Calculated properties

According to DFT-r2SCAN, the BiNaSiO5(110) surface (Pnma) has an adsorption energy of atomic hydrogen on a surface anion of -3.20 eV.

At the G0W0@r2SCAN, with the vacuum from r2SCAN level, the (10-10) surface of TiP2O7 (P63/m) (remark: the crystal distorts in a learned potential) shows a G0W0 ionization potential of 12.39 eV and an electron affinity from one-shot GW of 6.49 eV.

At the DFT-r2SCAN level, Li4MoFe8 (I4/m) shows a maximum magnetic moment on an individual atom of 2.88 μ_B, a spontaneous magnetization of 1.37 T, a magnitude of the spin polarization at the Fermi level of 20 % and a FM stabilisation energy against the most favourable competing order of 36 meV per magnetic atom.

At the DFT-HSE06 level, CrBiPbO4 (P42/m) shows a calculated VBM–CBM gap of 1.95 eV.

At the r2SCAN+U level, V15Mg8AsO31N (P1) (remark: the magnetic order is undecided) shows a magnetic moment per atom of 0.00 μB/atom.

At the DFT-r2SCAN level, MoB2O6 (P2/c) shows an area-weighted mean surface energy from the Wulff construction of 0.31 J m⁻², an area fraction of the dominant facet family in the Wulff shape of 57 %, a flatness of the Wulff construction of 2.42, an elongation of the equilibrium crystal habit of 1.76, a sphericity (Wulff construction) of 0.69 and an E_f of a 5 nm nanoparticle of -2.245 eV per atom.

At the DFT-r2SCAN level, NbSn2O4 (P42/m) shows an elastic shear modulus of 21 GPa and a Young's modulus of 57 GPa.

At the DFT-r2SCAN level, NaYNiGa3 (I-4m2) shows a volume of 20.1 Å³ per atom.

At the a learned potential, Reuss's bound at 300 K, on a structure that the potential relaxed and DFT didn't level, SnPt2Hf2Ge (R3m) shows a MLIP-predicted bulk modulus (Reuss average) at 300 K of 157.1 GPa.

According to r2SCANh, WSn11Ti4O32 (Fmm2) has a magnetic moment per atom of 0.00 μB/atom.

At the DFT-r2SCAN level, FeTa2N3 (P63/mmc) shows a volume of 10.3 Å³ per atom.

At the DFT-r2SCAN level, Cd2Ba6As2S5 (R-3m) shows a formation energy of -1.89 eV per atom.

According to DFT-r2SCAN, magnesium selenide (P63/mmc) has a K0 of 53 GPa. Experiment gives MgSe (Fm-3m) a bulk modulus of 62.8 GPa (powder, energy-dispersive X-ray diffraction under pressure).

At the RPBE level, the stannite HgCu2GeTe4(001) surface (I-42m) shows a H adsorption energy (RPBE) of 1.12 eV, a CO adsorption energy using the revised PBE functional of Hammer, Hansen and Nørskov of -0.43 eV and a H adsorption energy minus CO adsorption energy (RPBE) of 1.55 eV.

At the DFT-r2SCAN level, Nb3W2Tl (Cmcm) shows a density ρ of 12.58 g cm⁻³, an E_hull (compound itself excluded from the hull) of 130 meV per atom, an E_coh of 6.13 eV per atom and a N(EF) of 0.69 per eV per atom.

At the DFT-r2SCAN level, the (112) surface of W5Ge3 (I4/mcm) shows a vacuum work function of 4.28 eV.